Calculated properties

[hybrid DFT (HSE06)] Ra3BiO3Br3 [P21/m, monoclinic]: theoretical direct gap Eg^dir = 4.72 eV, theoretical band gap in the presence of spin-orbit coupling = 4.65 eV
[hybrid DFT (HSE06)] CuPS3 [P42/mnm, tetragonal]: theoretical direct gap Eg^dir = 2.40 eV; vs measured: band gap 2.2 eV (298 K, UV-vis diffuse reflectance)
[hybrid DFT (HSE06)] PtAuSe3 [P2/m, monoclinic]: theoretical direct gap Eg^dir = 1.44 eV
[hybrid DFT (HSE06)] Na2PO3 [C2/m, monoclinic]: theoretical direct gap Eg^dir = 6.64 eV
[r2SCANh] CsAs3O4Cl2 [P1, triclinic]: theoretical direct gap Eg^dir = 4.84 eV, crystal density = 3.51 g/cm^3, energy above the lowest-energy combination of other phases = 35 meV per atom
[DFT (r2SCAN)] malayaite (CaSnSiO5): theoretical direct gap Eg^dir = 4.32 eV
[hybrid DFT (HSE06)] KMnAs [P4/nmm, tetragonal]: theoretical direct gap Eg^dir = 1.87 eV
[hybrid DFT (HSE06)] TlAlSiTe4 [I222, orthorhombic]: theoretical direct gap Eg^dir = 1.91 eV
[hybrid DFT (HSE06)] MgBe3Se4 [P-43m]: theoretical direct gap Eg^dir = 3.61 eV
[DFT (r2SCAN)] Fr2Cu3O4 [R-3m, rhombohedral]: theoretical direct gap Eg^dir = 1.63 eV
[DFT (PBE)] disodium molybdate [Fd-3m, cubic]: theoretical direct gap Eg^dir = 4.38 eV; vs measured: optical gap 4.57 eV (absorption edge from [F(R)hv]^2 plot, UV-Vis diffuse reflectance)
[DFT (PBE)] TlLuTe2 [R-3m]: theoretical direct gap Eg^dir = 1.50 eV